DFT results

C$_2$H$_6$Br$_2$SSe [P2$_1$/c, no. 14], at 0.5 GPa / rVV10 / volume 14.5 Å³/atom [experiment: C2H6Br2SSe (P21/c) at ambient pressure: volume 14.88 Å³/atom (100 K, diffraction)]
Ba$_2$Co$_3$Sb$_2$O$_2$ [I4/mmm, no. 139] / PET-OMat-S (machine-learned potential) (remark: doubtful: it relaxed to a cell whose proportions differ from the given one's by over 8%) / bulk modulus 67 GPa